## Zr4HfC4P (I4/mmm)
SCAN+rVV10 results
density of states within about 0.2 eV of the Fermi energy: 0.184 states/eV per atom

## FeCo2Ga3 (P4/mmm), +3% biaxial strain in the (001) plane, other dimensions held
MVS results
remark: doubtful: the cells may be in different spin or electronic states, so their differences needn't come from the stated change
density of states within about 0.2 eV of the Fermi energy: 0.837 states/eV per atom
near-EF spin polarization: -42.97 %
largest atomic spin magnetic moment: 2.420 μ_B

## Cu2Y2Mg (P4/mbm)
vdW-DF2 results
density of states within about 0.2 eV of the Fermi energy: 1.038 states/eV per atom

## Mn2N (P6_3/mmc)
vdW-DF-C09 results
density of states within about 0.2 eV of the Fermi energy: 0.867 states/eV per atom

## MnLaSi (P4/nmm)
PBEsol results
density of states within about 0.2 eV of the Fermi energy: 0.807 states/eV per atom
near-EF spin polarization: -66.06 %
largest atomic spin magnetic moment: 1.829 μ_B
lab value: ordered moment 3.27 μB (powder, for Mn, 1.4 K, neutron diffraction)

## AlNiW (Cmmm)
PBEsol results
density of states within about 0.2 eV of the Fermi energy: 0.629 states/eV per atom

## AgWZr2 (P4/mmm)
r2SCAN results
density of states within about 0.2 eV of the Fermi energy: 0.831 states/eV per atom
mean Fermi speed: 3.963 10⁵ m/s

## Heusler SnCuNi2
AM05 results
density of states within about 0.2 eV of the Fermi energy: 0.549 states/eV per atom
mean Fermi speed: 6.090 10⁵ m/s

## RhPt4 (I4/m), at the lattice parameters of Co4Rh
PBEsol results
density of states within about 0.2 eV of the Fermi energy: 1.189 states/eV per atom

## ordered TaCoSi0.5Ge0.5 (Pm), at the lattice parameters of Ta2Pt2SiGe
r2SCAN+rVV10 results
density of states within about 0.2 eV of the Fermi energy: 0.756 states/eV per atom

## Ni2AsI (R3m), pressurized to 1 GPa
r2SCAN+rVV10 results
density of states within about 0.2 eV of the Fermi energy: 1.053 states/eV per atom
mean Fermi speed: 2.738 10⁵ m/s

## Co3Ag4Cu (P2/m), +0.5% biaxial strain in the (001) plane
PBEsol results
density of states within about 0.2 eV of the Fermi energy: 0.922 states/eV per atom
near-EF spin polarization: -64.08 %
largest atomic spin magnetic moment: 1.768 μ_B
strain energy: 0.541 meV atom⁻¹
mean biaxial stress (tension positive): 1.308 GPa

## NiCuO2 (I4_122)
r2SCAN results
density of states within about 0.2 eV of the Fermi energy: 0.642 states/eV per atom

## Al2Hg2FeMn3 (Fmmm)
AM05 results
density of states within about 0.2 eV of the Fermi energy: 0.615 states/eV per atom
near-EF spin polarization: -34.09 %
largest atomic spin magnetic moment: 2.868 μ_B

## Sn2PdSc (P4/nmm)
optPBE-vdW results
density of states within about 0.2 eV of the Fermi energy: 0.558 states/eV per atom

## GaFeY (P4/nmm), (110)-plane biaxial strain: -2%
rMS-RPBEl results
density of states within about 0.2 eV of the Fermi energy: 0.577 states/eV per atom
strain energy: 9.436 meV atom⁻¹
mean biaxial stress (tension positive): -3.662 GPa

## Sn2Cu2YCa (P-3m1)
r2SCAN+D3(BJ) results
density of states within about 0.2 eV of the Fermi energy: 0.441 states/eV per atom

## Pt6TiLi (P4/mmm)
r2SCAN results
density of states within about 0.2 eV of the Fermi energy: 0.753 states/eV per atom

## LaCaSe2 (P4/mmm)
HSEsol+SOC results
density of states within about 0.2 eV of the Fermi energy: 0.246 states/eV per atom
mean Fermi speed: 9.075 10⁵ m/s

## AuMgSb (F-43m), (001)-plane biaxial strain: -2%
r2SCAN+D3(BJ) results
density of states within about 0.2 eV of the Fermi energy: 0.125 states/eV per atom

## TaMoS4 (P-6m2), uniaxially strained by -1% along [0001]
r2SCAN+rVV10 results
density of states within about 0.2 eV of the Fermi energy: 0.389 states/eV per atom
strain energy: 0.425 meV atom⁻¹
uniaxial tensile stress (negative in compression): -0.574 GPa

## Cu3AsS4 (P-43m), (111)-plane biaxial strain: +2%
SCAN results
density of states within about 0.2 eV of the Fermi energy: 0.339 states/eV per atom

## Ru3NbTa2 (P4/mmm), pressurized to 10 GPa
WC results
density of states within about 0.2 eV of the Fermi energy: 0.729 states/eV per atom

## PbTi3 (Pm-3m)
AM05 results
density of states within about 0.2 eV of the Fermi energy: 1.574 states/eV per atom
mean Fermi speed: 1.886 10⁵ m/s

## SnTe2 (P6_3mc)
r2SCAN+D3(BJ) results
remark: doubtful
density of states within about 0.2 eV of the Fermi energy: 0.331 states/eV per atom

## Zr3SnN (Cmcm), on the lattice of Ti3SnN
HISS results
density of states within about 0.2 eV of the Fermi energy: 0.360 states/eV per atom

## AlMn2B2 MAB phase (Cmmm)
r2SCAN results
density of states within about 0.2 eV of the Fermi energy: 0.319 states/eV per atom
near-EF spin polarization: 65.27 %
largest atomic spin magnetic moment: 0.533 μ_B
lab value: ordered moment 0.71 μB (for Mn, at 1.6 K, by neutron diffraction)

## BaHfPd2Sb2 (P-3m1)
r2SCAN results
density of states within about 0.2 eV of the Fermi energy: 0.344 states/eV per atom

## InZr4Hf (Cmmm)
HSE06 results
density of states within about 0.2 eV of the Fermi energy: 0.915 states/eV per atom

## RuMnV4 (P4/mmm), under +4.5% shear between [100] and [001]
r2SCAN results
density of states within about 0.2 eV of the Fermi energy: 0.562 states/eV per atom
strain energy: 7.900 meV atom⁻¹
shear stress σs: 4.417 GPa

## Pt3V (I4/mmm), at the lattice parameters of VRu3
PBEsol results
density of states within about 0.2 eV of the Fermi energy: 0.930 states/eV per atom
mean Fermi speed: 3.129 10⁵ m/s

## TiCu2Ga5 (I4/mmm)
optB88-vdW results
density of states within about 0.2 eV of the Fermi energy: 0.327 states/eV per atom